First-principles data

crystal	symmetry	system	theory	average volume per atom [Å^3/atom]	measured
Al1 Si1 Te3	R3̄	-	rev-vdW-DF2	29	-
TiNi (nitinol)	Fd3̄m	spin polarization neglected	r²SCAN	13	TiNi (P21/m): volume 13.64 Å³/atom (diffraction)
MgV2B6	P6/mmm	-	r²SCAN	8	-
Br1 Cl1 Li1 Na1	R3m	-	r²SCAN	21	-
Al2 As2 Ca1 Ge2	R3̄m	-	r2SCAN+rVV10	23	-
O6 Rh2 W1	P3̄1m	-	r2SCAN+U	10	-
zinc-blende GaP	F-43m	-	HSE	20	volume 20.24 Å³/atom (diffraction)
K1 Nb1 O2	P6₃/mmc	-	r²SCAN	13	-
Be2 Po3 Zn1	Fdd2	-	r²SCAN	27	-
Zn3Mn3GeReN8	R3m	-	r²SCAN	12	-
H3 Li1 Pd1	Pm3̄m	-	r²SCAN	8	-
Cd2 O8 Te3	C2	-	r²SCAN	19	-
Hg2 K1 O12 Sr2 V3	I4₁/acd	-	r²SCAN	14	-
GeSe (germanium selenide)	Pmc2₁	-	optB86b-vdW	24	GeSe (Pnma): volume 22.57 Å³/atom (diffraction)
B8 Co1 Ni7	Cmm2	-	r²SCAN	8	-
Ag3 P6 Si3 Sn2	I4̄3m	-	r2SCAN+rVV10	20	volume 19.60 Å³/atom (diffraction)
Al1 In1 O3	Pnma	-	r²SCAN	12	-
Lu3 Nb1 Os4	Im3̄m	-	r2SCAN+rVV10	17	-
As2 Mg1 O6	P4₂/mnm	-	HSE	9	-
Al1 Cs1 Hg2 Se4	P3₁21	-	r²SCAN	32	-
Sc3Hf3Os4Ir2	P-3m1	-	r²SCAN	17	-
AuS (gold monosulfide)	I4₁/a	-	r2SCAN+rVV10	20	-
Ag1 Cs1 In2 Te4	P3₁21	-	r2SCAN+rVV10	36	-
fluorite-type CuAl2	Fm-3m	-	r2SCAN+rVV10	16	CuAl2 (I4/mcm): volume 14.96 Å³/atom (diffraction)
Ba1 Ni3 P7	Imm2	-	r²SCAN	19	-
Lu₂O₃ (lutetia)	Pbcn	-	r²SCAN	13	Lu2O3 (I213): volume 14.02 Å³/atom (diffraction)
Fe1 Nb1 Os1 Sb2 Ta1	Pmm2	-	r²SCAN	19	-
I3 In1 Zr1	P3̄1m	-	r2SCAN+rVV10	39	-
B4 C3	R3̄m	-	r²SCAN	8	-
Ni3 Pd4	C2/m	-	r²SCAN	13	-
HfIr6InB	F-43m	-	GGA-PBEsol	14	-
K2BaPdV2O8	P-1	-	r2SCAN+rVV10	15	-